First-principles data

Q: What does GIPAW in r2SCAN-L, on the structure from r2SCAN give for Li$_2$O [#62] (element: Li)?
A: The mean shift of ⁷Li is 2.7 ppm and the largest span of ⁷Li's shielding is 4.9 ppm.

Q: What does r2SCAN+rVV10 give for ZnGa$_2$O$_2$ [#58]?
A: The calculated density is 5.54 g/cm^3, the ΔE vs. competing phases is 205 meV/atom and the E$_{coh}$ is 3.93 eV per atom.

Q: What does r²SCAN give for the (011) surface of monoclinic MoO2 [P21/c]?
A: The work function is 5.32 eV.
In experiments on MoO2 (monoclinic distorted rutile, P21/c), the work function is 5.15 eV (VLEED).

Task: estimate the r2SCAN+U result for CuCdO$_2$ [#123].
Answer: calculated energy band gap 0.88 eV